Computed values

Q: What does PBE give for trigonal Nb5MoC3B3 [No. 156] (at 5 gigapascals)?
A: The volume is 11.3 Å³/atom.

Task: estimate the PBE result for AgSe3 [Im-3m].
Answer: volume 21.6 Å³/atom

Q: What does EAM (force field) give for tetragonal Ni3Cu3Al2 [No. 115] ((110) biaxial strain, ε = -1%)?
A: The volume is 12.5 Å³/atom.

Task: estimate the PET-MAD-S 1.6 (machine-learned potential) result for molybdenum.
Answer: volume 15.8 Å³/atom
Measurements on Mo (Im-3m) find a volume of 15.59 Å³/atom (diffraction).

Q: What does PBEsol give for wurtzite zinc telluride ((0001) biaxial strain, ε = +3%)?
A: The volume is 29.2 Å³/atom.
Experiment gives unstrained ZnTe (P63mc) a volume of 27.59 Å³/atom (diffraction).

Q: What does PBE give for monoclinic GePb3C3Sn [No. 6] ((100) biaxial strain, ε = +2%)?
A: The volume is 22.7 Å³/atom.

Task: estimate the PET-OMAD-S (machine-learned potential) result for CdZn4S5 [R3m] (+2.4% biaxial strain in the (0001) plane).
Answer: volume 20.9 Å³/atom

Q: What does PBE give for orthorhombic niobia [No. 55] ((010) biaxial strain, ε = -0.75%)?
A: The volume is 17.5 Å³/atom.
Experimentally, unstrained Nb2O5 (C2/c) has a volume of 11.91 Å³/atom (diffraction).

Task: estimate the SCAN result for α-cesium lead trichloride.
Answer: volume 35.9 Å³/atom
In the lab, CsPbCl3 (Pm-3m) shows a volume of 35.22 Å³/atom (diffraction).

Task: estimate the rigid-ion Morse (force field) result for cubic Ba2TiSnO6 [No. 225].
Answer: volume 13.4 Å³/atom

Task: estimate the MACE-MPA-0 (machine-learned potential) result for Ge5SnSiC5 [Pm] (-1% uniaxial strain along [010]).
Answer: volume 14.5 Å³/atom

Task: estimate the r2SCAN result for hexagonal stannic oxide [No. 180].
Answer: volume 22.7 Å³/atom
Experimentally, SnO2 (P42/mnm) has a volume of 11.92 Å³/atom (diffraction).